Computed values

- CuAu-ordered In0.5Ga0.5P (space group P-4m2), +1% biaxial strain in the (001) plane: GW (G0W0@PBE) calculated lowest direct bandgap 1.565 eV [lab value: unstrained In0.5Ga0.5P (alloy, F-43m): band gap = 1.9 eV (295 K)]
- nickel diselenide (space group Pa-3): PET-OMAD-S (machine-learned potential) Voigt–Reuss–Hill shear modulus 47.27 GPa, Young's modulus E in the Hill approximation 123.1 GPa, C11 176.1 GPa, C12 67.90 GPa, C44 43.20 GPa, Poisson's ratio (Voigt–Reuss–Hill average) 0.303
- AlNbRhRu (space group P4mm): DFT (PBEsol) (remark: without LO-TO splitting) highest Γ-point phonon frequency 346 cm-1
- AgCuI2 (space group I4/mcm): DFT (PBEsol) volume 25.0 A^3/atom
- ZrTi2NbN4 (space group P4mm): DFT (PBEsol) C33 594.2 GPa, C44 130.0 GPa, Poisson's ratio (Voigt–Reuss–Hill average) 0.257, longitudinal sound velocity v_l (polycrystalline) 8.743 km s⁻¹, isotropic aggregate V_S 5.000 km s⁻¹, Debye characteristic temperature from elastic data 760.1 K
- β-cristobalite silica (space group I-42d), -4.5% biaxial strain in the (110) plane, other dimensions held: BKS (force field) energy relative to the unstrained structure 14.10 meV atom⁻¹, mean biaxial stress (tension positive) -2.946 GPa
- CN2Nb2Zr (space group I4/mmm): r2SCAN meta-GGA formation energy from the elements -1.15 eV per atom
- AgAlCuTi (space group P4mm): SevenNet-0 (machine-learned potential) (remark: doubtful: it relaxed to a cell whose proportions differ from the given one's by over 8%) volume 14.9 A^3/atom
- iridium, +3% biaxial strain in the (001) plane: optB88-vdW DOS within ~0.2 eV of E_F 1.051 states/eV per atom, ⟨v_F⟩ 7.138 10⁵ m/s, isotropically averaged Drude plasma energy 10.10 eV, ħω_p,ab 10.21 eV, Drude ħω_p (c-axis component) 9.858 eV, (ρλ)_avg over directions 3.781 10⁻¹⁶ Ω m² [lab value: Ir (Fm-3m): product of resistivity and mean free path = 3.8 10⁻¹⁶ Ω m² (film, 295 K, by Fuchs' model, Fuchs-Sondheimer fit of resistivity against thickness)]
- rock-salt CsF (space group Fm-3m): DFT (PBE) volume 29.3 A^3/atom [lab value: volume = 27.11 Å³/atom (diffraction)]
- cubic strontium fluoride, at 3 GPa: GW (G0W0@PBE) calculated lowest direct bandgap 10.54 eV
- body-centered tetragonal indium, at 4 GPa: DFT (PBEsol) volume 23.7 A^3/atom [lab value: In (I4/mmm) at ambient pressure: volume = 26.02 Å³/atom (diffraction)]
- ordered Sn0.25Si0.75 (space group Fmm2), +1% biaxial strain in the (001) plane: optB88-vdW volume 25.5 A^3/atom
- HgNa2O2 (space group I4/mmm): SevenNet-0 (machine-learned potential) volume 16.2 A^3/atom [lab value: volume = 15.49 Å³/atom (diffraction)]
- Al2RhTi (space group P4/mmm): MACE-MPA-0 (machine-learned potential) lowest optical phonon frequency at Γ (imaginary shown as negative) 85.24 cm-1
- AlBMo MAB phase: DFT (PBEsol) (remark: without LO-TO splitting) highest Γ-point phonon frequency 777 cm-1
- body-centered cubic rhenium: DFT (PBEsol) DOS within ~0.2 eV of E_F 0.991 states/eV per atom, ⟨v_F⟩ 7.701 10⁵ m/s, isotropically averaged Drude plasma energy 11.05 eV, (ρλ)_avg over directions 3.518 10⁻¹⁶ Ω m², total energy relative to the hexagonal close-packed (A3) phase 324.2 meV atom⁻¹
- B2Co3Lu (space group P6/mmm): DFT (PBEsol) bulk elastic modulus 235 GPa
- ZrWN (space group P4/nmm): DFT (PBEsol) lowest optical phonon frequency at Γ (imaginary shown as negative) 24.28 cm-1
- Ca2MgPd2 (space group Immm), on the lattice of Ca2Pd2Ag: DFT-LDA DOS within ~0.2 eV of E_F 0.426 states/eV per atom
- niobium, at 3 GPa: DFT (PBEsol) cell length a 3.255 Å, mass per unit volume 8.946 g cm⁻³, average nearest-neighbour interatomic distance 2.819 Å, shortest Nb–neighbor distance in the first coordination shell 2.819 Å, maximum first-shell Nb–neighbour separation r_max 2.819 Å, volumetric strain -1.551 % [lab value: Nb (Im-3m) at ambient pressure: density = 8.57 g/cm³ (at STP); Nb (cubic, Im-3m) at ambient pressure: a = 3.301 Å]
- Cu2Mg (space group P6/mmm): PET-OMat-S (machine-learned potential) C44 26.84 GPa, Poisson's ratio (Voigt–Reuss–Hill average) 0.323, longitudinal sound velocity v_l (polycrystalline) 4.613 km s⁻¹, isotropic aggregate V_S 2.359 km s⁻¹, Debye characteristic temperature from elastic data 323.0 K [lab value: Cu2Mg (C15, Fd-3m): Debye temperature = 332 K]
- Cu2NbTi (space group Pmmm), on the lattice of TiMoCu2: revPBE DOS within ~0.2 eV of E_F 0.905 states/eV per atom, ⟨v_F⟩ 4.002 10⁵ m/s
- Ta (space group Im-3m), +1.5% biaxial strain in the (001) plane: DFT (PBE) basal-plane ρλ 4.470 10⁻¹⁶ Ω m², out-of-plane (c-axis) ρλ product 4.114 10⁻¹⁶ Ω m², energy relative to the unstrained structure 5.048 meV atom⁻¹, mean biaxial stress (tension positive) 3.076 GPa